{"compound": "cubic CsPRb₂", "space_group": "No. 225", "method": "PBEsol+D3(BJ)", "cell volume per atom [Å^3/atom]": 33.1}
{"compound": "cubic Mg₆O₈Ti", "space_group": "No. 225", "method": "r2SCAN meta-GGA", "cell volume per atom [Å^3/atom]": 10.0}
{"compound": "orthorhombic Mg₂Se₄TeZn₃", "space_group": "No. 44", "system": "at p = 4 GPa", "method": "r2SCAN meta-GGA", "cell volume per atom [Å^3/atom]": 23.8}
{"compound": "monoclinic Lu₂O₇Si₂", "space_group": "No. 14", "measured": "Lu2O7Si2 (C2/m): volume = 12.51 Å³/atom (293 K, diffraction)", "method": "r2SCAN meta-GGA", "cell volume per atom [Å^3/atom]": 12.4}
{"compound": "tetragonal ordered Mg₀.₂Zn₀.₈Se", "space_group": "No. 119", "system": "(001) plane strained biaxially by -1.5%", "method": "GGA-PBEsol", "cell volume per atom [Å^3/atom]": 22.8}
{"compound": "tetragonal BeTe₄Zn₃", "space_group": "No. 115", "method": "r2SCAN meta-GGA", "cell volume per atom [Å^3/atom]": 27.0}
{"compound": "Mg2Hg2SSe3", "space_group": "P3m1", "method": "r2SCAN meta-GGA", "cell volume per atom [Å^3/atom]": 27.0}
{"compound": "monoclinic MoNbW₄", "space_group": "No. 12", "system": "at p = 6 GPa", "method": "r2SCAN meta-GGA", "cell volume per atom [Å^3/atom]": 15.8}
{"compound": "tetragonal AlInPd₂Ti₂Zn₂", "space_group": "No. 115", "method": "HSE06 hybrid DFT", "cell volume per atom [Å^3/atom]": 15.7}
{"compound": "orthorhombic Lu₂S₂Te", "space_group": "No. 71", "method": "r2SCAN+SOC", "cell volume per atom [Å^3/atom]": 28.1}
{"compound": "monoclinic Br₂K", "space_group": "No. 12", "system": "(100) plane strained biaxially by +1.5%", "method": "r2SCAN meta-GGA", "cell volume per atom [Å^3/atom]": 40.0}
{"compound": "tetragonal AgCd₃Ir₂", "space_group": "No. 123", "method": "HSE06 hybrid DFT", "cell volume per atom [Å^3/atom]": 17.2}
{"compound": "θ-Al₂Cu", "measured": "volume = 14.96 Å³/atom (diffraction)", "method": "AM05", "cell volume per atom [Å^3/atom]": 14.4}
{"compound": "rhombohedral Au₃GeSr₂", "space_group": "No. 166", "method": "vdW-DF-cx", "cell volume per atom [Å^3/atom]": 22.5}
{"compound": "rhombohedral ordered Sn₀.₄Ge₀.₆", "space_group": "No. 160", "method": "GFN1-xTB (tight binding)", "cell volume per atom [Å^3/atom]": 27.5}
{"compound": "tetragonal In₂NaRbSi₂", "space_group": "No. 99", "method": "r2SCAN+SOC", "cell volume per atom [Å^3/atom]": 28.6}
{"compound": "triclinic AgCaGaSSe₂", "space_group": "No. 1", "method": "r2SCAN meta-GGA", "cell volume per atom [Å^3/atom]": 24.4}
{"compound": "gamma-CsPbI3", "space_group": "Pnma", "measured": "volume = 44.51 Å³/atom (295 K, diffraction)", "method": "GGA-PBEsol", "cell volume per atom [Å^3/atom]": 43.8}
{"compound": "Z-phase CrNNb", "system": "uniaxially strained by -1% along [001]", "measured": "unstrained CrNNb (P4/nmm): volume = 11.36 Å³/atom (diffraction)", "method": "r2SCAN+SOC", "cell volume per atom [Å^3/atom]": 11.0}
{"compound": "orthorhombic tridymite (O₂Si)", "space_group": "No. 20", "system": "at p = 3 GPa", "measured": "O2Si (C2221) at ambient pressure: volume = 15.08 Å³/atom (diffraction)", "method": "non-SCC DFTB (tight binding)", "cell volume per atom [Å^3/atom]": 12.2}
{"compound": "InAlSb2", "space_group": "R3m", "system": "+1.6% uniaxial strain along [11-20]", "method": "optB86b-vdW", "cell volume per atom [Å^3/atom]": 32.8}
{"compound": "tetragonal IrPt₂Sn", "space_group": "No. 123", "method": "GGA-PBEsol", "cell volume per atom [Å^3/atom]": 15.8}
{"compound": "rhombohedral In₂Ir₃Zr₂", "space_group": "No. 166", "method": "GGA-PBEsol", "cell volume per atom [Å^3/atom]": 18.8}
{"compound": "tetragonal Au₃P₂", "space_group": "No. 115", "method": "HSEsol", "cell volume per atom [Å^3/atom]": 17.6}
{"compound": "BeZn4Se3Te2", "space_group": "Imm2", "system": "-1% uniaxial strain along [010]", "method": "r2SCAN meta-GGA", "cell volume per atom [Å^3/atom]": 23.7}
{"compound": "tetragonal GaRhSr", "space_group": "No. 129", "system": "(001) plane strained biaxially by +0.75%", "method": "MACE-MPA-0 (machine-learned potential)", "cell volume per atom [Å^3/atom]": 24.8}
{"compound": "monoclinic CTi₂Zr", "space_group": "No. 12", "method": "HSE06 hybrid DFT", "cell volume per atom [Å^3/atom]": 15.8}
{"compound": "orthorhombic HgSTeZn", "space_group": "No. 24", "system": "uniaxially strained by +1.5% along [001]", "method": "DFT-LDA", "cell volume per atom [Å^3/atom]": 25.7}
{"compound": "tetradymite-type Sb2SeTe2", "space_group": "R-3m", "measured": "volume = 30.32 Å³/atom (302 K, diffraction)", "method": "PBEsol+D3(BJ)-ATM", "cell volume per atom [Å^3/atom]": 28.3}
{"compound": "monoclinic Cl₃In", "space_group": "No. 12", "method": "rVV10", "cell volume per atom [Å^3/atom]": 26.8}
{"compound": "PdIn", "space_group": "Pm-3m", "method": "HSEsol", "cell volume per atom [Å^3/atom]": 16.9}
{"compound": "trigonal Hf₂OSn₂", "space_group": "No. 164", "method": "GGA-PBEsol", "cell volume per atom [Å^3/atom]": 19.3}